Task: estimate the DFT-HSE06 result for Ag8As in I4/mmm.
Answer: near-Fermi-level density of states (DOS, window half-width ≈ 0.2 eV) 0.246 states/eV per atom

Q: What does PET-OMat-S (machine-learned potential) give for the point defect Ir_Pd in PdF4 in I41md, #109 (substitution level 1/8)?
A: The substitutional energy is -1.3 eV.

Task: estimate the SevenNet-l3i5+D3(BJ) (machine-learned potential) result for SrBa2B2O6 in C2/m, #12.
Answer: lowest optical phonon frequency at Γ (imaginary shown as negative) 83.11 cm⁻¹

Q: What does OFR2 give for Bi substituting for Se in ZrPtS2Se2 in P-3m1 (1 in 8)?
A: The computed E_LUMO − E_HOMO is 0.000 eV.

Q: What does DFT-PBEsol give for the (110) surface of CsBr2 in I4/mmm (6.9 Å film)?
A: The surface energy σ is 0.1 J/m^2.

Task: estimate the DFT-r2SCAN result for a neutral Al vacancy in SrAg2Al3 in P6/mmm (36-atom cell).
Answer: mean outward displacement of first-shell atoms from the defect site 0.006 Å and maximum atomic displacement in the host lattice 0.060 Å

Q: What does DFT (LDA) give for a Zn4PtHf5(101) slab in P4/mmm, #123 (9.7 Å thick)?
A: The computed VBM–CBM gap is 0.0 eV.

Q: What does PET-OMat-S+D3(BJ) (machine-learned potential) give for Cd4AsSe2I in I-42m, #121 (remark: without LO-TO splitting)?
A: The highest Γ-point phonon frequency is 240 cm⁻¹.

Task: estimate the r²SCAN+SOC result for the point defect Ga_Zn in Zn2LaBaSi2 in P-3m1, #164 (substitution level 1/8).
Answer: substitutional energy -0.4 eV

Task: estimate the DFT-HSE06 result for the point defect Sb_Sn^{0} in SnMg4Sb in P4/mmm, #123 (48-atom host supercell, chemical potentials taken from the elemental phases) (remark: doubtful: it includes the strain energy of another functional's geometry).
Answer: formation energy E_f 0.2 eV

Q: What does GAM give for the point defect Si_Ga (site 2 of 3) in Ga4Pd3PtCa2 in C222, #21 (substitution level 1/12)?
A: The near-Fermi-level density of states (DOS, window half-width ≈ 0.4 eV) is 0.472 states/eV per atom.

Task: estimate the DFT-PBEsol result for beta-Li3TaO4 in C2/c.
Answer: computed max. energy gap near EF 4.576 eV and computed E_LUMO − E_HOMO 4.576 eV
When Li3TaO4 (C2/c) is measured, the smallest direct gap is 4.85 eV (diffuse reflectance).

Q: What does SevenNet-0 (machine-learned potential) give for the point defect Zn_Sc^{0} (site 3 of 3) in ZnSc6GeN8 in P-42m, #111 (32-atom host supercell, chemical potentials taken from the elemental phases)?
A: The formation energy E_f is 4.3 eV.

Task: estimate the r²SCAN+SOC result for YScGe2 in Pmc21.
Answer: near-Fermi-level density of states (DOS, window half-width ≈ 0.2 eV) 0.437 states/eV per atom

Task: estimate the r²SCAN+D3(BJ) result for a sheet of Nb2MoSe6 in C2/m (1 layer).
Answer: nearest-neighbor distance averaged over all atoms 2.538 Å, geometric thickness (center to center of the outermost atoms) 3.541 Å, cell length a 3.438 Å and b 17.70 Å

Task: estimate the GAM result for SnNi4Ag in F-43m, #216.
Answer: E_form 0.0 eV per atom